Computed values

DFT (PBEsol) predicts that Mg6MnAs2 in #189 (P-62m order with 50% unlike pairs) has a mean density of states in a window of roughly ±0.4 eV centred on EF of 0.601 states/eV per atom, a DOS spin polarization near EF of -54.18 % and a maximum site-projected spin moment of 3.400 Bohr magnetons.

HSE06 hybrid DFT predicts that BaZnCd6 in #123 (+1% biaxial strain in the (110) plane) has an atomic volume of 26.7 A^3/atom.

DFT (PBEsol) gives La2AgAuO4 in #2 a me* of 0.55 m_e.

PET-OMat-S (machine-learned potential) predicts that AgCuHgGeTe4 in #5 (I-4 order) has an atomic volume of 31.3 A^3/atom.

DFT-LDA gives NbRh3 in #194 (remark: doubtful: it includes the strain energy of another functional's geometry) a ΔEf of -0.53 eV/atom.

DFT-LDA gives TaWMo2S8 in #8 (-1.2% biaxial strain in the (100) plane) a mean density of states in a window of roughly ±0.4 eV centred on EF of 0.278 states/eV per atom.

r2SCAN meta-GGA predicts that Cu4Ag2Al9 in #12 (+1.5% uniaxial strain along [010]) has a lattice parameter along the a axis of 4.719 Å, a lattice parameter b of 13.58 Å, a lattice constant c of 6.917 Å, a density ρ of 5.351 g/cm^3, an average nearest-neighbor distance ⟨dNN⟩ of 2.625 Å and a min. Cu–1NN distance of 2.574 Å.

r2SCAN meta-GGA predicts that ordered In0.6Ga0.4As in #5 (+1.2% biaxial strain in the (100) plane) has a lattice parameter along the a axis of 13.27 Å, a lattice parameter b of 6.006 Å, a lattice constant c of 9.462 Å, a density ρ of 5.402 g/cm^3, an average nearest-neighbor distance ⟨dNN⟩ of 2.526 Å and a min. As–1NN distance of 2.473 Å.

HSE06 hybrid DFT predicts that B4BiAsSb2 in #38 (+1.6% biaxial strain in the (001) plane) has a theoretical energy band gap of 0.87 eV.

MACE-MPA-0 (machine-learned potential) gives SnGeSSe in P2/m a lowest zone-center optical phonon frequency (negative if imaginary) of -101.0 cm-1.

DFT-LDA predicts that ordered GeSe0.5Te0.5 in #31 (+2.4% biaxial strain in the (010) plane) has a me* of 0.24 m_e.

DFT (PBEsol) gives Mn4FeGe in Cmmm (remark: doubtful) a magnetization M of 0.57 Bohr magnetons per atom.

DFT (PBEsol) gives AuBGeS4 in #82 a second-order elastic constant C13 of 58.07 GPa, a second-order elastic constant C33 of 93.13 GPa, a second-order elastic constant C44 of 24.33 GPa, a Poisson's ratio (Hill) of 0.339, an isotropic aggregate VP of 4.275 km s⁻¹ and a transverse wave speed cT in a polycrystalline solid of 2.112 km s⁻¹.

r2SCAN meta-GGA gives Nb2CuCS2 in P3m1 an atomic volume of 14.7 A^3/atom.

r2SCAN meta-GGA predicts that Sc2AsSb in R-3m has a density ρ of 5.186 g/cm^3 and an average nearest-neighbor distance ⟨dNN⟩ of 2.804 Å.

r2SCAN meta-GGA gives Nb2Sn3Pb in Fdd2 a ΔEf of -0.06 eV/atom.

MACE-MPA-0 (machine-learned potential) gives TaTi3C2Si2 in #25 (remark: without LO-TO splitting) a highest Γ-point phonon frequency of 542 cm-1.

WC gives Pb4CdTe5 in I4/mmm (+2% biaxial strain in the (001) plane) a theoretical energy band gap of 0.28 eV.

DFT (PBEsol) predicts that AgMnTiS4 in Imma (+3% biaxial strain in the (001) plane, other dimensions held) has a magnetization M of 0.00 Bohr magnetons per atom.

optB88-vdW predicts that Nb5Sb in #65 has a mean density of states in a window of roughly ±0.2 eV centred on EF of 0.887 states/eV per atom.

r2SCAN meta-GGA predicts that MnFe2PdPt2 in #99 (remark: not the ground state) has a density ρ of 12.91 g/cm^3, an average nearest-neighbor distance ⟨dNN⟩ of 2.678 Å, a lattice parameter along the a axis of 2.786 Å, a lattice constant c of 10.99 Å and a mean bond length between the Pt site and its 12 nearest neighbours of 2.719 Å.

HSEsol gives MnCo2Sn in #225 a magnetization M of 1.49 Bohr magnetons per atom. When it is measured, the saturation moment per atom is 1.258 μB (5 K, SQUID magnetometry).

BEEF-vdW gives Ba2CoOsO6 in #139 (on the lattice of Sr2CoOsO6) a magnetization M of 0.42 Bohr magnetons per atom.

TASK gives CuNCO in #8 (remark: doubtful) a hole effective mass (harmonic mean over directions) of 3.960 m_e.